First-principles data

crystal, symmetry, case, functional, remark, result, measured
Zn2AsN3, "Imm2, No. 44", temperature: 300, Boltzmann equation in r2SCAN, -, "average lattice thermal conductivity at 300 K (r2SCAN) 41.5 W/m-K; minimum over directions of the lattice thermal conductivity κl at 300 K from r2SCAN Boltzmann transport 37.56 W/m-K; max-to-min anisotropy ratio of the phonon thermal conductivity at 300 K from r²SCAN BTE calculations 1.22; ⟨Γ/ω⟩ (phonon BTE, r2SCAN, 300 K) 0.81 %; wave-like tunneling fraction of the lattice thermal conductivity at 300 K from the Boltzmann transport equation with r2SCAN 0.49 %", -
IrPTe, "P2_13, No. 198", temperature: 300, Boltzmann equation in r2SCAN, -, "average lattice thermal conductivity at 300 K (r2SCAN) 36.3 W/m-K; minimum over directions of the lattice thermal conductivity κl at 300 K from r2SCAN Boltzmann transport 36.31 W/m-K; max-to-min anisotropy ratio of the phonon thermal conductivity at 300 K from r²SCAN BTE calculations 1.00; ⟨Γ/ω⟩ (phonon BTE, r2SCAN, 300 K) 0.20 %; wave-like tunneling fraction of the lattice thermal conductivity at 300 K from the Boltzmann transport equation with r2SCAN 0.21 %", -
PdPtS2, "I4_122, No. 98", temperature: 300, Boltzmann equation in r2SCAN, -, "average lattice thermal conductivity at 300 K (r2SCAN) 38.4 W/m-K; minimum over directions of the lattice thermal conductivity κl at 300 K from r2SCAN Boltzmann transport 37.18 W/m-K; max-to-min anisotropy ratio of the phonon thermal conductivity at 300 K from r²SCAN BTE calculations 1.05; ⟨Γ/ω⟩ (phonon BTE, r2SCAN, 300 K) 0.31 %; wave-like tunneling fraction of the lattice thermal conductivity at 300 K from the Boltzmann transport equation with r2SCAN 0.45 %", -
CsAlS2, C2/c, temperature: 300, Boltzmann equation in r2SCAN, -, "average lattice thermal conductivity at 300 K (r2SCAN) 2.55 W/m-K; minimum over directions of the lattice thermal conductivity κl at 300 K from r2SCAN Boltzmann transport 0.50 W/m-K; max-to-min anisotropy ratio of the phonon thermal conductivity at 300 K from r²SCAN BTE calculations 13.07; ⟨Γ/ω⟩ (phonon BTE, r2SCAN, 300 K) 3.90 %; wave-like tunneling fraction of the lattice thermal conductivity at 300 K from the Boltzmann transport equation with r2SCAN 6.00 %", -
PtGe2O6, P-31m, temperature: 300, Boltzmann equation in r2SCAN, -, "average lattice thermal conductivity at 300 K (r2SCAN) 49.7 W/m-K; minimum over directions of the lattice thermal conductivity κl at 300 K from r2SCAN Boltzmann transport 48.84 W/m-K; max-to-min anisotropy ratio of the phonon thermal conductivity at 300 K from r²SCAN BTE calculations 1.05; ⟨Γ/ω⟩ (phonon BTE, r2SCAN, 300 K) 0.63 %; wave-like tunneling fraction of the lattice thermal conductivity at 300 K from the Boltzmann transport equation with r2SCAN 0.74 %", -
GdRuZnB6, "Pbam, No. 55", temperature: 300, Boltzmann equation in r2SCAN, without scattering by spins, average lattice thermal conductivity at 300 K (r2SCAN) 8.2 W/m-K; minimum over directions of the lattice thermal conductivity κl at 300 K from r2SCAN Boltzmann transport 5.14 W/m-K; max-to-min anisotropy ratio of the phonon thermal conductivity at 300 K from r²SCAN BTE calculations 2.50, -
WO2, P21, temperature: 300, Boltzmann equation in r2SCAN, -, "average lattice thermal conductivity at 300 K (r2SCAN) 28.9 W/m-K; minimum over directions of the lattice thermal conductivity κl at 300 K from r2SCAN Boltzmann transport 24.26 W/m-K; max-to-min anisotropy ratio of the phonon thermal conductivity at 300 K from r²SCAN BTE calculations 1.40; ⟨Γ/ω⟩ (phonon BTE, r2SCAN, 300 K) 0.53 %; wave-like tunneling fraction of the lattice thermal conductivity at 300 K from the Boltzmann transport equation with r2SCAN 0.50 %", -
Ag2CuAsS4, I-42m, temperature: 300, Boltzmann equation in r2SCAN, -, "average lattice thermal conductivity at 300 K (r2SCAN) 0.68 W/m-K; minimum over directions of the lattice thermal conductivity κl at 300 K from r2SCAN Boltzmann transport 0.51 W/m-K; max-to-min anisotropy ratio of the phonon thermal conductivity at 300 K from r²SCAN BTE calculations 1.49; ⟨Γ/ω⟩ (phonon BTE, r2SCAN, 300 K) 7.90 %; wave-like tunneling fraction of the lattice thermal conductivity at 300 K from the Boltzmann transport equation with r2SCAN 26.00 %", -
ZrTiRu2Ir2Al2, P-4m2, temperature: 300, Boltzmann equation in r2SCAN, -, "average lattice thermal conductivity at 300 K (r2SCAN) 15.7 W/m-K; minimum over directions of the lattice thermal conductivity κl at 300 K from r2SCAN Boltzmann transport 14.82 W/m-K; max-to-min anisotropy ratio of the phonon thermal conductivity at 300 K from r²SCAN BTE calculations 1.09; ⟨Γ/ω⟩ (phonon BTE, r2SCAN, 300 K) 0.40 %; wave-like tunneling fraction of the lattice thermal conductivity at 300 K from the Boltzmann transport equation with r2SCAN 1.00 %", -
RaS, Fm-3m, temperature: 300, Boltzmann equation in r2SCAN, -, "average lattice thermal conductivity at 300 K (r2SCAN) 6.53 W/m-K; minimum over directions of the lattice thermal conductivity κl at 300 K from r2SCAN Boltzmann transport 6.53 W/m-K; max-to-min anisotropy ratio of the phonon thermal conductivity at 300 K from r²SCAN BTE calculations 1.00; ⟨Γ/ω⟩ (phonon BTE, r2SCAN, 300 K) 3.63 %; wave-like tunneling fraction of the lattice thermal conductivity at 300 K from the Boltzmann transport equation with r2SCAN 0.80 %", -
AuGaO2, "R-3m, No. 166", temperature: 300, Boltzmann equation in r2SCAN, -, "average lattice thermal conductivity at 300 K (r2SCAN) 22.6 W/m-K; minimum over directions of the lattice thermal conductivity κl at 300 K from r2SCAN Boltzmann transport 20.07 W/m-K; max-to-min anisotropy ratio of the phonon thermal conductivity at 300 K from r²SCAN BTE calculations 1.38; ⟨Γ/ω⟩ (phonon BTE, r2SCAN, 300 K) 1.40 %; wave-like tunneling fraction of the lattice thermal conductivity at 300 K from the Boltzmann transport equation with r2SCAN 1.00 %", -
orthorhombic zinc germanium nitride, -, temperature: 300, Boltzmann equation in r2SCAN, -, "average lattice thermal conductivity at 300 K (r2SCAN) 64.0 W/m-K; minimum over directions of the lattice thermal conductivity κl at 300 K from r2SCAN Boltzmann transport 60.24 W/m-K; max-to-min anisotropy ratio of the phonon thermal conductivity at 300 K from r²SCAN BTE calculations 1.11; ⟨Γ/ω⟩ (phonon BTE, r2SCAN, 300 K) 0.72 %; wave-like tunneling fraction of the lattice thermal conductivity at 300 K from the Boltzmann transport equation with r2SCAN 0.33 %", -
Cs3KSnO4, P21/c, temperature: 300, Boltzmann equation in r2SCAN, -, "average lattice thermal conductivity at 300 K (r2SCAN) 0.61 W/m-K; minimum over directions of the lattice thermal conductivity κl at 300 K from r2SCAN Boltzmann transport 0.56 W/m-K; max-to-min anisotropy ratio of the phonon thermal conductivity at 300 K from r²SCAN BTE calculations 1.14; ⟨Γ/ω⟩ (phonon BTE, r2SCAN, 300 K) 6.10 %; wave-like tunneling fraction of the lattice thermal conductivity at 300 K from the Boltzmann transport equation with r2SCAN 41.00 %", -
CuPN2, "R-3m, No. 166", temperature: 300, Boltzmann equation in r2SCAN, -, "average lattice thermal conductivity at 300 K (r2SCAN) 121.6 W/m-K; minimum over directions of the lattice thermal conductivity κl at 300 K from r2SCAN Boltzmann transport 118.83 W/m-K; max-to-min anisotropy ratio of the phonon thermal conductivity at 300 K from r²SCAN BTE calculations 1.07; ⟨Γ/ω⟩ (phonon BTE, r2SCAN, 300 K) 0.46 %; wave-like tunneling fraction of the lattice thermal conductivity at 300 K from the Boltzmann transport equation with r2SCAN 0.36 %", -
Cs3VSe4, "Pnma, No. 62", temperature: 300, Boltzmann equation in r2SCAN, -, "average lattice thermal conductivity at 300 K (r2SCAN) 0.21 W/m-K; minimum over directions of the lattice thermal conductivity κl at 300 K from r2SCAN Boltzmann transport 0.19 W/m-K; max-to-min anisotropy ratio of the phonon thermal conductivity at 300 K from r²SCAN BTE calculations 1.34; ⟨Γ/ω⟩ (phonon BTE, r2SCAN, 300 K) 7.80 %; wave-like tunneling fraction of the lattice thermal conductivity at 300 K from the Boltzmann transport equation with r2SCAN 61.00 %", -
Sr2Ge (distrontium germanide), "Fm-3m, No. 225", temperature: 300, Boltzmann equation in r2SCAN, -, "average lattice thermal conductivity at 300 K (r2SCAN) 3.62 W/m-K; minimum over directions of the lattice thermal conductivity κl at 300 K from r2SCAN Boltzmann transport 3.62 W/m-K; max-to-min anisotropy ratio of the phonon thermal conductivity at 300 K from r²SCAN BTE calculations 1.00; ⟨Γ/ω⟩ (phonon BTE, r2SCAN, 300 K) 2.91 %; wave-like tunneling fraction of the lattice thermal conductivity at 300 K from the Boltzmann transport equation with r2SCAN 3.64 %", -
CuIrO2, R-3m, temperature: 300, Boltzmann equation in r2SCAN, -, "average lattice thermal conductivity at 300 K (r2SCAN) 77.0 W/m-K; minimum over directions of the lattice thermal conductivity κl at 300 K from r2SCAN Boltzmann transport 57.74 W/m-K; max-to-min anisotropy ratio of the phonon thermal conductivity at 300 K from r²SCAN BTE calculations 1.50; ⟨Γ/ω⟩ (phonon BTE, r2SCAN, 300 K) 0.26 %; wave-like tunneling fraction of the lattice thermal conductivity at 300 K from the Boltzmann transport equation with r2SCAN 0.08 %", -
LaTaO4, P21/c, temperature: 300, Boltzmann equation in r2SCAN, -, average lattice thermal conductivity at 300 K (r2SCAN) 2.13 W/m-K; max-to-min anisotropy ratio of the phonon thermal conductivity at 300 K from r²SCAN BTE calculations 1.74; r2SCAN average phonon linewidth-to-frequency ratio at 300 K 2.9 %; wave-like tunneling fraction of the lattice thermal conductivity at 300 K from the Boltzmann transport equation with r2SCAN 35.97 %, -
B2O3 (boron oxide), "Aea2, No. 41", temperature: 300, Boltzmann equation in r2SCAN, -, "average lattice thermal conductivity at 300 K (r2SCAN) 62.6 W/m-K; minimum over directions of the lattice thermal conductivity κl at 300 K from r2SCAN Boltzmann transport 57.13 W/m-K; max-to-min anisotropy ratio of the phonon thermal conductivity at 300 K from r²SCAN BTE calculations 1.16; ⟨Γ/ω⟩ (phonon BTE, r2SCAN, 300 K) 0.57 %; wave-like tunneling fraction of the lattice thermal conductivity at 300 K from the Boltzmann transport equation with r2SCAN 0.64 %", B2O3 (amorphous): thermal conductivity = 0.58 W/(m K) (300 K)
Rb4Zn7Pb6Sb10, "R3c, No. 161", temperature: 300, Boltzmann equation in r2SCAN, -, "average lattice thermal conductivity at 300 K (r2SCAN) 0.55 W/m-K; minimum over directions of the lattice thermal conductivity κl at 300 K from r2SCAN Boltzmann transport 0.55 W/m-K; max-to-min anisotropy ratio of the phonon thermal conductivity at 300 K from r²SCAN BTE calculations 1.04; ⟨Γ/ω⟩ (phonon BTE, r2SCAN, 300 K) 2.50 %; wave-like tunneling fraction of the lattice thermal conductivity at 300 K from the Boltzmann transport equation with r2SCAN 22.00 %", -
Cs3AgAl4O8, "P-1, No. 2", temperature: 300, Boltzmann equation in r2SCAN, -, "average lattice thermal conductivity at 300 K (r2SCAN) 1.24 W/m-K; minimum over directions of the lattice thermal conductivity κl at 300 K from r2SCAN Boltzmann transport 0.32 W/m-K; max-to-min anisotropy ratio of the phonon thermal conductivity at 300 K from r²SCAN BTE calculations 5.88; ⟨Γ/ω⟩ (phonon BTE, r2SCAN, 300 K) 3.11 %; wave-like tunneling fraction of the lattice thermal conductivity at 300 K from the Boltzmann transport equation with r2SCAN 30.94 %", -
BiRhO3, "R3c, No. 161", temperature: 300, Boltzmann equation in r2SCAN, -, "average lattice thermal conductivity at 300 K (r2SCAN) 9.9 W/m-K; minimum over directions of the lattice thermal conductivity κl at 300 K from r2SCAN Boltzmann transport 9.69 W/m-K; max-to-min anisotropy ratio of the phonon thermal conductivity at 300 K from r²SCAN BTE calculations 1.07; ⟨Γ/ω⟩ (phonon BTE, r2SCAN, 300 K) 1.97 %; wave-like tunneling fraction of the lattice thermal conductivity at 300 K from the Boltzmann transport equation with r2SCAN 3.09 %", -
LaB3O6 (lanthanum metaborate), "Pca2_1, No. 29", temperature: 300, Boltzmann equation in r2SCAN, -, "average lattice thermal conductivity at 300 K (r2SCAN) 7.5 W/m-K; minimum over directions of the lattice thermal conductivity κl at 300 K from r2SCAN Boltzmann transport 5.81 W/m-K; max-to-min anisotropy ratio of the phonon thermal conductivity at 300 K from r²SCAN BTE calculations 1.63; ⟨Γ/ω⟩ (phonon BTE, r2SCAN, 300 K) 0.87 %; wave-like tunneling fraction of the lattice thermal conductivity at 300 K from the Boltzmann transport equation with r2SCAN 6.36 %", -
Pt3GeO8, P2/m, temperature: 300, Boltzmann equation in r2SCAN, -, "average lattice thermal conductivity at 300 K (r2SCAN) 43.2 W/m-K; minimum over directions of the lattice thermal conductivity κl at 300 K from r2SCAN Boltzmann transport 33.36 W/m-K; max-to-min anisotropy ratio of the phonon thermal conductivity at 300 K from r²SCAN BTE calculations 1.69; ⟨Γ/ω⟩ (phonon BTE, r2SCAN, 300 K) 0.60 %; wave-like tunneling fraction of the lattice thermal conductivity at 300 K from the Boltzmann transport equation with r2SCAN 0.54 %", -
Gd2Si2O7 (gadolinium pyrosilicate), "Fd-3m, No. 227", temperature: 300, Boltzmann equation in r2SCAN, without scattering by spins, average lattice thermal conductivity at 300 K (r2SCAN) 5.9 W/m-K; minimum over directions of the lattice thermal conductivity κl at 300 K from r2SCAN Boltzmann transport 5.86 W/m-K; max-to-min anisotropy ratio of the phonon thermal conductivity at 300 K from r²SCAN BTE calculations 1.00, -
Ca2BeN2, "I4/mmm, No. 139", temperature: 300, Boltzmann equation in r2SCAN, -, "average lattice thermal conductivity at 300 K (r2SCAN) 14.5 W/m-K; minimum over directions of the lattice thermal conductivity κl at 300 K from r2SCAN Boltzmann transport 12.33 W/m-K; max-to-min anisotropy ratio of the phonon thermal conductivity at 300 K from r²SCAN BTE calculations 1.26; ⟨Γ/ω⟩ (phonon BTE, r2SCAN, 300 K) 1.22 %; wave-like tunneling fraction of the lattice thermal conductivity at 300 K from the Boltzmann transport equation with r2SCAN 1.22 %", -
Al2CO (aluminum monoxycarbide), "I-42d, No. 122", temperature: 300, Boltzmann equation in r2SCAN, -, "average lattice thermal conductivity at 300 K (r2SCAN) 41.2 W/m-K; minimum over directions of the lattice thermal conductivity κl at 300 K from r2SCAN Boltzmann transport 38.76 W/m-K; max-to-min anisotropy ratio of the phonon thermal conductivity at 300 K from r²SCAN BTE calculations 1.19; ⟨Γ/ω⟩ (phonon BTE, r2SCAN, 300 K) 0.65 %; wave-like tunneling fraction of the lattice thermal conductivity at 300 K from the Boltzmann transport equation with r2SCAN 1.81 %", -
HfSiO4, I41/amd, temperature: 300, Boltzmann equation in r2SCAN, -, "average lattice thermal conductivity at 300 K (r2SCAN) 20.3 W/m-K; minimum over directions of the lattice thermal conductivity κl at 300 K from r2SCAN Boltzmann transport 19.31 W/m-K; max-to-min anisotropy ratio of the phonon thermal conductivity at 300 K from r²SCAN BTE calculations 1.15; ⟨Γ/ω⟩ (phonon BTE, r2SCAN, 300 K) 1.00 %; wave-like tunneling fraction of the lattice thermal conductivity at 300 K from the Boltzmann transport equation with r2SCAN 1.60 %", "thermal conductivity = 13.3 W/(m K) (polycrystal, 97.6% dense, 303 K, laser flash and hot disk)"
PtSnO4, "P2_12_12, No. 18", temperature: 300, Boltzmann equation in r2SCAN, -, "average lattice thermal conductivity at 300 K (r2SCAN) 18.5 W/m-K; minimum over directions of the lattice thermal conductivity κl at 300 K from r2SCAN Boltzmann transport 16.42 W/m-K; max-to-min anisotropy ratio of the phonon thermal conductivity at 300 K from r²SCAN BTE calculations 1.28; ⟨Γ/ω⟩ (phonon BTE, r2SCAN, 300 K) 0.81 %; wave-like tunneling fraction of the lattice thermal conductivity at 300 K from the Boltzmann transport equation with r2SCAN 1.71 %", -
BaSrHgGe, "F-43m, No. 216", temperature: 300, Boltzmann equation in r2SCAN, -, "average lattice thermal conductivity at 300 K (r2SCAN) 0.66 W/m-K; minimum over directions of the lattice thermal conductivity κl at 300 K from r2SCAN Boltzmann transport 0.66 W/m-K; max-to-min anisotropy ratio of the phonon thermal conductivity at 300 K from r²SCAN BTE calculations 1.00; ⟨Γ/ω⟩ (phonon BTE, r2SCAN, 300 K) 6.21 %; wave-like tunneling fraction of the lattice thermal conductivity at 300 K from the Boltzmann transport equation with r2SCAN 16.59 %", -
MgW6O12, "R-3, No. 148", temperature: 300, Boltzmann equation in r2SCAN, -, "average lattice thermal conductivity at 300 K (r2SCAN) 13.7 W/m-K; minimum over directions of the lattice thermal conductivity κl at 300 K from r2SCAN Boltzmann transport 12.92 W/m-K; max-to-min anisotropy ratio of the phonon thermal conductivity at 300 K from r²SCAN BTE calculations 1.09; ⟨Γ/ω⟩ (phonon BTE, r2SCAN, 300 K) 1.16 %; wave-like tunneling fraction of the lattice thermal conductivity at 300 K from the Boltzmann transport equation with r2SCAN 1.97 %", -
V2Rh2Ge9, "Imm2, No. 44", temperature: 300, Boltzmann equation in r2SCAN, -, "average lattice thermal conductivity at 300 K (r2SCAN) 12.5 W/m-K; ⟨Γ/ω⟩ (phonon BTE, r2SCAN, 300 K) 0.52 %; wave-like tunneling fraction of the lattice thermal conductivity at 300 K from the Boltzmann transport equation with r2SCAN 2.25 %", -